Calculations on monoclinic InS<sub>3</sub>Sb (space group C2/m) (+1% biaxial strain in the (100) plane, other dimensions held) with v2-sregTM yield a calculated E<sub>g</sub> (direct) of 1.343 eV. With HISS, we obtain for SiGe7 (space group P-4m2) (-3% uniaxial strain along [110], other dimensions held) a calculated E<sub>g</sub> (direct) of 1.253 eV, a strain energy per atom of 9.355 meV atom⁻¹ and a tension-positive uniaxial stress of -4.587 GPa. Calculations on monoclinic AuO<sub>2</sub>Sr (space group C2/m) with GGA-PBEsol yield a calculated E<sub>g</sub> (direct) of 1.737 eV. Calculations on Mg3HgS4 (space group Cmmm) (+3.6% shear strain between [100] and [010]) with GLLB-SC yield a calculated E<sub>g</sub> (direct) of 1.134 eV. Calculations on monoclinic BaCuSbSe<sub>3</sub> (space group P2<sub>1</sub>/m) with r²SCAN yield a calculated E<sub>g</sub> (direct) of 0.717 eV. Calculations on tetragonal N<sub>2</sub>OZr<sub>2</sub> (space group I4/mmm) with OFR2 yield a calculated E<sub>g</sub> (direct) of 2.036 eV. With HSE, we obtain for rhombohedral CaO<sub>6</sub>PbSrZr (space group R3) (+0.8% uniaxial strain along [1-100]) a calculated E<sub>g</sub> (direct) of 4.043 eV. Calculations on monoclinic AlInSTe (space group Pm) (+1% biaxial strain in the (001) plane, other dimensions held) with HSE yield a calculated E<sub>g</sub> (direct) of 1.957 eV. With AK13, we obtain for orthorhombic CdMgS<sub>6</sub>Zn<sub>4</sub> (space group Pmm2) a calculated E<sub>g</sub> (direct) of 3.550 eV. Calculations on monoclinic Mo<sub>2</sub>S<sub>2</sub>SeTe (space group Cm) (-2% biaxial strain in the (100) plane) with r2SCAN+rVV10 yield a calculated E<sub>g</sub> (direct) of 1.361 eV. Calculations on chalcopyrite P<sub>2</sub>SiZn (at 10 GPa) with TASK yield a calculated E<sub>g</sub> (direct) of 1.735 eV. When P2SiZn (I-42d) at ambient pressure is measured, the smallest direct gap is 2.96 eV (300 K, electroreflectance). Calculations on m-LaNbO<sub>4</sub> (+0.8% uniaxial strain along [001]) with r2SCAN+rVV10+SOC yield a calculated E<sub>g</sub> (direct) of 4.423 eV. Experiment gives unstrained LaNbO4 (monoclinic fergusonite, C2/c) a band gap of 4.35 eV (powder, UV-vis diffuse reflectance).